First-principles data

When Na5NpO6 [C2/m] (+2.25% biaxial strain in the (100) plane, other dimensions held) is calculated with HSE, the calculated minimum direct band gap is 3.287 eV. When NbRuFeIn [F-43m] is calculated with HSE12s, the calculated minimum direct band gap is 1.560 eV, the G$_{VRH}$ is 126.7 GPa, the Hill Young's modulus E$_H$ is 317.6 GPa, the C11 is 350.2 GPa, the C12 is 147.2 GPa and the C44 is 146.8 GPa. When monoclinic trimagnesium diphosphide [C2/m, monoclinic] (-2.4% biaxial strain in the (001) plane, other dimensions held) is calculated with mBEEF, the calculated minimum direct band gap is 2.637 eV. In the lab, unstrained Mg3P2 (Ia-3) shows a band gap of 1.6 eV (approximate value). We ran HSE on orthorhombic AgPS [Pnma, orthorhombic] (+1.5% shear strain between [010] and [100]) and found that its calculated minimum direct band gap is 1.034 eV, its strain energy is 0.093 meV per atom and its shear stress τ is 0.095 GPa. We ran rMS-RPBEl on rhombohedral CdF$_6$Ni [R-3, rhombohedral] and found that its calculated minimum direct band gap is 2.130 eV. We ran HSE on trigonal CsF$_6$GaHg [P312, trigonal] and found that its calculated minimum direct band gap is 5.181 eV. We ran vdW-DF-cx on orthorhombic indium sesquioxide [Cmc2$_1$, orthorhombic] (+3% biaxial strain in the (001) plane) and found that its calculated minimum direct band gap is 1.003 eV. As measured, unstrained In2O3 (cubic bixbyite, Ia-3) has a band gap of 2.7 eV (single crystal, photoemission). We ran GW (G0W0@HSE06) on orthorhombic Ca$_3$N$_3$V [Cmcm, orthorhombic] and found that its calculated minimum direct band gap is 1.930 eV. When trigonal AgScSe$_2$ [P3m1, trigonal] (on the lattice of ScAgS2) is calculated with MS-PBEl, the calculated minimum direct band gap is 1.692 eV. When trigonal BeCd$_3$Mg$_2$Te$_6$ [P3m1, trigonal] (-1% biaxial strain in the (0001) plane) is calculated with r2SCANh, the calculated minimum direct band gap is 2.117 eV. When trigonal Hf$_3$PtS$_8$ [P-3m1, trigonal] is calculated with rev-vdW-DF2, the calculated minimum direct band gap is 1.329 eV. We ran HSE06+D3(BJ) on trigonal diphosphorus triselenide [P-3m1, trigonal] and found that its calculated minimum direct band gap is 0.662 eV.